GFN1-xTB (tight binding) run on B3P2As (#119), under uniaxial strain of +0.5% in the [100] direction finished: lowest optical phonon at the zone centre (negative if imaginary) = 191.0 cm⁻¹
PBEsol run on Co2Ir (#139), at p = 2.5 GPa finished: change in volume = -0.910 %
PBE run on C15 ZrZn2 (Fd-3m) finished: density of states within about 0.2 eV of the Fermi level = 1.304 states/eV per atom
LDA run on KTlCr2F6 (#225), +3% biaxial strain parallel to (001) finished: theoretical band gap = 0.00 eV
optB88-vdW run on NbMoS3Se (P3m1), at 3 GPa finished: volume = 18.7 Å³/atom
BLYP run on YBi2O4Cl (#123), +0.75% biaxial strain parallel to (110) finished: theoretical band gap = 1.54 eV; vs experiment: unstrained YBi2O4Cl (P4/mmm): band gap = 2.5 eV (powder, diffuse reflectance)
PBE run on Na2S (disodium sulfide) (#194) finished: mean electron effective mass = 0.24 m_e
rev-vdW-DF2 run on TiAl (Cmmm), on the lattice of MoAl (remark: without LO-TO splitting) finished: highest zone-center phonon frequency = 375 cm-1
PBEsol run on TiMoCo2Si2 (Pmc21) finished: lattice constant a = 3.587 Å, lattice constant b = 6.859 Å, lattice constant c = 6.025 Å, density = 7.121 g/cm³, mean distance to the nearest neighbour = 2.344 Å
PBE run on Sr2ZrNbO6 (#123) finished: lattice constant a = 4.116 Å, lattice constant c = 8.249 Å, density = 5.411 g/cm³, mean distance to the nearest neighbour = 2.215 Å, shortest distance from Sr to its first shell of neighbours = 2.902 Å, longest distance from Sr to its first shell of neighbours = 2.925 Å
PBEsol run on K2S3 (Cmc21) finished: mean electron effective mass = 0.56 m_e
PBE run on wurtzite indium mononitride, at p = 3 GPa finished: elastic constant C44 = 46.39 GPa; vs experiment: InN (P63mc): C44 = 55 GPa (film, grazing-incidence inelastic x-ray scattering)
r2SCAN run on Zn2SnSiO6 (#146), -1.2% biaxial strain parallel to (0001) finished: lattice constant a = 5.000 Å, lattice constant c = 13.82 Å, density = 6.219 g/cm³, mean distance to the nearest neighbour = 1.860 Å, shortest distance from Sn to its first shell of neighbours = 2.008 Å, longest distance from Sn to its first shell of neighbours = 2.081 Å
PBEsol run on Pt2GeSi (#31) finished: longest distance from Pt to its first shell of neighbours = 3.060 Å
r2SCAN+D3(BJ) run on Ag2Bi2SO3 (#44) finished: density = 8.157 g/cm³, mean distance to the nearest neighbour = 2.258 Å, lattice constant a = 4.458 Å, lattice constant b = 5.424 Å, lattice constant c = 12.02 Å, mean distance from the Ag site to its first shell of neighbours = 2.489 Å
PBEsol+SOC run on Ta (elemental tantalum) (#229), at p = 8 GPa finished: density of states within about 0.2 eV of the Fermi level = 1.325 states/eV per atom, mean Fermi velocity = 6.166 10⁵ m/s